LaScO3 [P3m1]
functional: GW (G0W0 from PBE)
calculated bandgap: 5.35 eV
lab value: LaScO3 (Pnma): band gap 6.0 eV (onset of optical conductivity)

Al₄Hf₃C₆ [R3̄m], (0001) biaxial strain, ε = -0.75%
functional: r²SCAN
calculated bandgap: 0.00 eV